DFT results

[DFT (LDA)] CuRh₂Zn intermetallic (I4̄m2, No. 119): theoretical band gap = 0.0 eV
[DFT-r2SCAN] MgYAuGa (F-43m), -1% uniaxial strain along [110]: lowest zone-center optical phonon frequency (negative if imaginary) = 81.49 cm⁻¹
[optB88-vdW] HfAu₂ intermetallic (I4/mmm, No. 139): heat of formation = -0.6 eV/atom
[DFT-r2SCAN] InAuNiSn intermetallic (P3m1, No. 156), (112̄0)-plane biaxial strain: +1.5%, cell clamped out of plane: average DOS within approximately ±0.2 eV of the Fermi level = 0.512 states/eV per atom, average v_F = 7.560 10⁵ m/s, polarization-averaged intraband plasma energy = 6.863 eV, orientationally averaged ρλ figure of merit = 9.363 10⁻¹⁶ Ω m², half-trace of the in-plane stress tensor (compression negative) = 3.287 GPa
[DFT-PBEsol] Ba4SbCl5 (Immm) (remark: doubtful): static refractive index n(0) averaged over directions = 2.054
[mBEEF] Bi₂OS₂ (Cmc2₁, No. 36): theoretical E_g^dir = 1.788 eV [expt.: Bi2OS2 (P4/nmm): optical gap = 0.99 eV (from a Tauc plot that assumes a direct transition, at an unstated temperature, by diffuse reflectance, on a powder)]
[DFT-r2SCAN] Cd₄Mg₂TeSSe₄ (C2/m, No. 12), (001) plane strained biaxially by -1.5%: distance from Se to its farthest first-shell neighbor = 2.887 Å, lattice strain Δd/d_0 of the (001) planes = 1.131 %
[DFT-PBEsol] L10 PtZn: crystallographic density D_x = 15.50 g/cc, mean nearest-neighbour (NN) spacing = 2.652 Å, a-axis length = 2.833 Å, c = 3.477 Å, mean Zn-site bond distance (CN = 12) = 2.713 Å [expt.: a = 2.864, c = 3.51 Å (diffraction)]
[EAM (force field)] Ti₄WCo₃ intermetallic (P4/mmm, No. 123) (remark: without LO-TO splitting): highest phonon wavenumber at q = 0 (without LO–TO splitting) = 267 cm⁻¹
[DFT-PBEsol] Zn₇S₄Se₃ (R3m, No. 160): heat of formation = -0.7 eV/atom
[DFT-PBEsol] ordered Sc₀.₂₅In₀.₅Al₀.₂₅N (R3m, No. 160): C33 = 412.8 GPa, C44 = 108.3 GPa, isotropic Poisson ratio (VRH) = 0.257, speed of sound (longitudinal, polycrystalline) = 7.367 km s⁻¹, v_t (polycrystal) = 4.215 km s⁻¹, Debye characteristic temperature from elastic data = 624.7 K
[DFT-r2SCAN] Y₂Si (yttrium silicide) (R3̄m, No. 166): theoretical band gap = 0.0 eV
[DFT-HSE06] TaHfCSb (P6̄m2, No. 187): theoretical band gap = 0.0 eV
[LAK] L21 InNi₂Zr: average DOS within approximately ±0.2 eV of the Fermi level = 0.802 states/eV per atom, average v_F = 3.399 10⁵ m/s
[DFT-r2SCAN] Sr₂YAgF₈ (strontium yttrium silver fluoride) (I4/mmm, No. 139) (remark: without LO-TO splitting): highest phonon wavenumber at q = 0 (without LO–TO splitting) = 419 cm⁻¹
[HSE06+BSE] Lu4Si3GeO14 (Pm) (remark: doubtful): E_b (lowest direct exciton) = 0.955 eV, n(589 nm) with excitonic effects = 1.826